Computed values

crystal; space group; system; functional; remark; result; expt.
cubic gallium phosphide; -; -; r2SCAN+D3; -; "G (polycrystalline average) 58.6 GPa; isotropic modulus of elasticity E 145 GPa; isotropic Poisson ratio ν 0.234; C11 145 GPa; C12 63.1 GPa; C13 63.1 GPa"; shear modulus 56.5 GPa, Young's modulus 140 GPa, Poisson's ratio 0.31 (single crystal), C11 141.4 GPa (single crystal, 300 K), C12 62.5 GPa (cubic, single crystal)
Ti2GeC MAX phase; -; -; r²SCAN; -; K0 166 GPa; bulk modulus 211 GPa (MAX phase)
rock-salt europium monoxide; -; -; LDA; -; formation energy from the elements -3.21 eV/atom; formation enthalpy -592 kJ/mol (298 K)
NdN (neodymium nitride); Fm-3m, cubic; -; vdW-DF2; -; volume 18.2 Å³ per atom; volume 16.90 Å³/atom (diffraction)
EuCd2P2; P-3m1, trigonal; -; rVV10; -; net magnetic moment μ 1.40 Bohr magnetons per atom; saturation moment per atom 1.38 μB (trigonal CaAl2Si2-type, 1.8 K, magnetometry)
Ce2O3; P-3m1; -; r2SCAN+D4; -; volume 15.6 Å³ per atom; Ce2O3 (P321): volume 15.80 Å³/atom (diffraction)
rock-salt niobium carbide; -; -; PBE0; the same as its TO mode, since it is a metal in this method; long-wavelength LO phonon frequency ωLO 549 1/cm; -
monoclinic tungsten dioxide; -; -; optB88-vdW; -; formation energy from the elements -2.18 eV/atom; formation enthalpy -563 kJ/mol (298 K)
orthorhombic perovskite sodium manganese trifluoride; -; -; vdW-DF2; -; "G (polycrystalline average) 24.9 GPa; isotropic modulus of elasticity E 66.0 GPa; isotropic Poisson ratio ν 0.324; C11 112 GPa; C12 43.9 GPa; C13 50.6 GPa"; -
RbCuZrS3; Cmcm; -; vdW-DF-cx; -; calculated bandgap energy 0.59 eV; band gap 1.44 eV (diffuse reflectance)
half-Heusler TiNiSb; -; -; rev-vdW-DF2; -; lattice constant a 5.919 Å; a = 5.878 Å (diffraction)
orthoferrite YFeO3; -; -; B3LYP; -; m_spin(Fe) 3.92 Bohr magnetons; -
zinc-blende manganese sulfide; -; -; LAK; -; lattice constant a 5.631 Å; a = 5.59 Å (B3)
hexagonal vanadium diboride; -; -; r2SCANh; -; "C33 553 GPa; C44 245 GPa; C66 309 GPa"; -
Na2O2; P-62m; -; r2SCAN+D3; -; "lattice constant a 6.112 Å; cell parameter along the c axis 4.402 Å"; a = 6.22, c = 4.47 Å
α-MoO3; Pnma; on the r2SCAN+rVV10 structure; evGW0; -; calculated bandgap energy 3.87 eV; band gap 3.0 eV (orthorhombic layered)
nickel orthosilicate spinel; -; -; RPBE; -; m_spin(Ni) 1.58 Bohr magnetons; Ni2SiO4 (Pnma): ordered moment 2.08 μB (for Ni, 2 K, neutron powder diffraction)
Ba2YCu3O7; Pmmm; -; PBEsol, Reuss's bound at 300 K, on the crystal relaxed again in that; -; K0 114 GPa; bulk modulus 103 GPa (oxygen-deficient O7-δ, high-pressure X-ray diffraction)
enargite-type copper thiophosphate; -; on the r2SCAN structure; LC-ωPBE; -; calculated bandgap energy 7.08 eV; -
alpha-silver gallium oxide; R-3m, rhombohedral; -; PET-MAD, Reuss's bound at 300 K, on a structure that the potential relaxed and DFT didn't; -; K0 141 GPa; bulk modulus 169 GPa (3-layer polytype, powder, synchrotron XRD to 9.7 GPa)
pyrite-type ruthenium dioxide; -; -; HSEsol; in its own antiferromagnetic order; net magnetic moment μ 0.00 Bohr magnetons per atom; -
chalcopyrite zinc silicon phosphide; -; -; r²SCAN; of the electrons alone, at long wavelengths; "real part of the refractive index 3.06; optical birefringence 0.0211"; refractive index 3.31 (at 600 nm, in the basal plane, 300 K), size of the birefringence 0.007 (at 2066 nm, 300 K)
orthorhombic GeS; Pnma; -; r2SCANh; -; calculated minimum direct band gap 1.79 eV; smallest direct gap 1.59 eV (single crystal, 295 K, photoreflectance)
NaBH4; P42/nmc; -; BLYP; -; K0 17 GPa; bulk modulus 22.2 GPa (tetragonal)
rutile magnesium fluoride; -; -; RPBE; -; highest Γ-point phonon frequency including LO-TO splitting 572 1/cm; -
LaPdBi; F-43m; -; vdW-DF-cx; -; volume 26.9 Å³ per atom; -
LaVI5O16; P21/c, monoclinic; -; BEEF-vdW; -; calculated minimum direct band gap 1.26 eV; -
Mn4Nb2O9; P-3c1, trigonal; -; B3LYP; -; "lattice constant a 5.345 Å; cell parameter along the c axis 14.485 Å"; a = 5.327, c = 14.308 Å (powder, 295 K, X-ray diffraction)
2H-tungsten diselenide; -; on the r2SCAN+rVV10 structure; G₀W₀@r2SCAN; -; calculated bandgap energy 1.50 eV; band gap 1.2 eV (n-type)
B1 tantalum carbide; -; -; r²SCAN; -; volume 11.1 Å³ per atom; volume 11.04 Å³/atom (diffraction)
rhombohedral silver tantalate; R3c, rhombohedral; on the r2SCAN structure; HISS; -; calculated bandgap energy 4.18 eV; -
CaMgSi (calcium magnesium silicide); Pnma, orthorhombic; -; r2SCAN+rVV10; -; "lattice constant a 7.452 Å; lattice parameter b 4.419 Å; cell parameter along the c axis 8.247 Å"; a = 7.441, b = 4.41, c = 8.292 Å (100 K, diffraction, on the paper's own axes)